Simulation summary

InF₃ [R-3c, rhombohedral]
functional: AM05
V/N: 16.2 Å^3/atom
experiment: volume = 15.19 Å³/atom (diffraction)

thenardite (Na₂SO₄) [Fddd, orthorhombic]
functional: GGA-PBE
V/N: 13.2 Å^3/atom
experiment: volume = 12.67 Å³/atom (diffraction)

MgGa₂S₄ [C2/c, monoclinic]
functional: r2SCAN meta-GGA
V/N: 21.1 Å^3/atom
experiment: volume = 20.81 Å³/atom (diffraction)

olivine-type BeAl₂O₄
functional: r2SCAN0
V/N: 8.0 Å^3/atom
experiment: volume = 8.12 Å³/atom (298 K, diffraction)

SrCu₂O₂ [I4₁/amd, tetragonal]
functional: r2SCAN meta-GGA
V/N: 14.6 Å^3/atom

ZrSeS [P3m1, trigonal]
functional: r2SCAN meta-GGA
V/N: 25.4 Å^3/atom

A15 V₃Si [Pm-3n, cubic]
functional: GGA-PBEsol
V/N: 12.6 Å^3/atom
experiment: volume = 13.15 Å³/atom (diffraction)

CsCeCdSe3 [Cmcm]
functional: PBE0
V/N: 34.4 Å^3/atom
experiment: volume = 32.91 Å³/atom (153 K, diffraction)

orthoferrite SmFeO₃
functional: r2SCAN+D3
V/N: 11.5 Å^3/atom
experiment: volume = 11.64 Å³/atom (296 K, diffraction)

Sr2CaWO6 [P21/c]
functional: r2SCAN+D3
V/N: 13.7 Å^3/atom
experiment: volume = 13.84 Å³/atom (293 K, diffraction)

defect chalcopyrite ZnGa₂Se₄
functional: MS2
V/N: 24.1 Å^3/atom

NbN [Fm-3m]
functional: vdW-DF3-opt2
V/N: 10.7 Å^3/atom
experiment: volume = 10.57 Å³/atom (diffraction)

Fe2MnGa [Fm-3m]
functional: PET-OMat (a learned potential that was trained on PBE), at its own relaxed structure and not DFT's
remark: in space group I4/mmm
V/N: 12.1 Å^3/atom

EuWO₄ [I4₁/a, tetragonal]
functional: revPBE
V/N: 15.3 Å^3/atom

GdPdBi [F-43m, cubic]
functional: BEEF-vdW
V/N: 26.8 Å^3/atom

L12 ZrRh₃ [Pm-3m, cubic]
functional: SCAN
V/N: 15.0 Å^3/atom
experiment: volume = 14.68 Å³/atom (diffraction)

AlV4S8 [F-43m]
functional: r2SCANh
V/N: 18.2 Å^3/atom

LuCo₃B₂ [P6/mmm, hexagonal]
functional: revPBE
V/N: 10.8 Å^3/atom
experiment: volume = 10.77 Å³/atom (diffraction)

K₂Si₂O₅ [Cc, monoclinic]
functional: HSE06 hybrid DFT
V/N: 15.7 Å^3/atom
experiment: volume = 15.15 Å³/atom (150 K, diffraction)

wurtz-stannite AgCd₂GaS₄
functional: r2SCAN+D3
V/N: 23.1 Å^3/atom
experiment: volume = 23.30 Å³/atom (293 K, diffraction)

Nb₅Si₃ [I4/mcm, tetragonal]
functional: HSEsol
V/N: 15.7 Å^3/atom
experiment: volume = 16.03 Å³/atom (diffraction)

alpha-Na₂B₄O₇ [P-1, triclinic]
functional: revPBE
V/N: 12.4 Å^3/atom
experiment: volume = 11.34 Å³/atom (298 K, diffraction)

zircon-type NdVO₄
functional: HSE06 hybrid DFT
V/N: 14.5 Å^3/atom
experiment: volume = 14.39 Å³/atom (diffraction)

CeIn3 [Pm-3m]
functional: revPBE+D3
V/N: 24.8 Å^3/atom
experiment: volume = 25.80 Å³/atom (diffraction)